{"compound": "PbSnSeTe", "space_group": "R3m, No. 160", "method": "DFT-PBE", "calculated E_gap [eV]": 0.21}
{"compound": "cubic SrTiO₃", "system": "+2% axial strain along [001] at fixed cross-section", "method": "rigid-ion Morse (force field)", "remark": "without LO-TO splitting", "top zone-centre optical mode [1/cm]": 676, "expt.": "unstrained SrTiO3 (cubic perovskite, Pm-3m): highest zone-centre phonon = 544 cm⁻¹ (single crystal, 300 K, infrared ellipsometry)"}
{"compound": "scandium aluminum oxide ScAlO₃", "space_group": "R3c, No. 161", "method": "MACE-MPA-0+D3(BJ) (machine-learned potential)", "remark": "without LO-TO splitting", "top zone-centre optical mode [1/cm]": 718}
{"compound": "calcium ruthenium sulfide Ca₃Ru₂S₇", "space_group": "C2/m, No. 12", "system": "under 1 GPa pressure", "method": "DFT-r2SCAN", "density of states within about 0.4 eV of the Fermi energy [states/eV per atom]": 0.417}